CsMnWBr6 (space group F-43m) was studied in r²SCAN+rVV10, where its largest atom-resolved magnetic moment equals 4.46 μB and its net magnetization equals 0.00 T.
LiCaSb (space group Pnma) was studied in PBE, where its mass density equals 3.78 g/cm^3, its ΔE vs. competing phases equals -110 meV/atom and its E_coh equals 3.02 eV per atom.
Within r²SCANh, wulfenite (lead molybdate) is found to have a theoretical E_g^dir of 3.87 eV, a mass density of 6.82 g/cm^3 and a ΔE vs. competing phases of -86 meV/atom. In experiments on it, the density is 6.92 g/cm³ (293 K).
Within PBE, B2S2O9 (space group C2) is found to have an atomic volume of 12.6 Å^3/atom.
NaAuTe (space group P63/mmc) was studied in r²SCAN+rVV10, where its atomic volume equals 25.7 Å^3/atom. As measured, it has a volume of 25.54 Å³/atom (diffraction).
rhombohedral Gd2Fe17 was studied in r²SCAN, where its mass density equals 7.98 g/cm^3, its ΔE vs. competing phases equals 2 meV/atom, its E_coh equals 4.60 eV per atom and its density of states at the Fermi energy equals 0.47 per eV per atom. In experiments on it, the density is 8.023 g/cm³ (Th2Zn17 type, X-ray density).
Cu2NiF6 (space group P21/c) was studied in r²SCAN+U, where its maximum altermagnetic spin splitting equals 0.19 eV, its average AM spin splitting equals 0.031 eV and its energy of the lowest non-altermagnetic order relative to the lowest altermagnetic order equals 0.0 meV per magnetic atom.
Within r²SCAN, KAgBi2O4 (space group P-1) is found to have an E_f of -1.13 eV per atom.
Within r²SCAN+U, GaMoO3 (space group R-3) is found to have a mass density of 6.56 g/cm^3 and a ΔE vs. competing phases of 17 meV/atom.
Y3Pt4Ge4 (space group Immm) was studied in r²SCAN, where its atomic volume equals 18.6 Å^3/atom.
Within r²SCAN, MgH2 (space group Pnma) is found to have a mass density of 1.79 g/cm^3, a ΔE vs. competing phases of 95 meV/atom and an E_coh of 2.30 eV per atom. Experiment gives MgH2 (P42/mnm) a density of 1.44 g/cm³ and a cohesive energy of 2.27 eV per atom.
Within r²SCAN, LiV2S4 (space group C2/m) (remark: the magnetic order is undecided) is found to have a magnetization M of 0.43 μB per atom.
Within r²SCAN, RbHF2·H2O (space group Pc) is found to have an E_f of -1.79 eV per atom.
Within r²SCAN+rVV10, Co4Ta5Te6 (space group P-3m1) is found to have an atomic volume of 22.9 Å^3/atom.
Within r²SCAN+rVV10, BaMg4SiAs2 (space group R-3m) is found to have a magnetization M of 0.00 μB per atom.
cobalt orthogermanate (space group Fd-3m) was studied in r²SCAN+U, where its E_f equals -1.59 eV per atom.
TaCo2IrH (space group Pmma) was studied in r²SCAN, where its magnetization M equals 0.19 μB per atom.
V2BeP (space group Pmn21) was studied in r²SCAN, where its B_0 equals 203 GPa.
MnHfN2 (space group I41/amd) was studied in r²SCAN, where its largest atom-resolved magnetic moment equals 3.87 μB, its net magnetization equals 1.16 T, its absolute DOS spin polarization at E_F equals 6 % and its energy by which FM order is favored over the best competing order equals 13 meV per magnetic atom.
Within r²SCAN, NaBaFe2O6 (space group P1) (remark: the magnetic order is undecided) is found to have a magnetization M of 0.07 μB per atom.
lanthanum tantalate (space group C2/c) was studied in HSE06, where its E_f equals -3.23 eV per atom.
Within r²SCAN, HfRu9 (space group Pmma) is found to have an atomic volume of 14.2 Å^3/atom.
FeCo2B (space group I-4) was studied in PBE, where its theoretical bandgap energy equals 0.00 eV.
Mg2Ni3O8 (space group R3m) (spin-restricted) was studied in r²SCAN+U, where its E_f equals -1.40 eV per atom.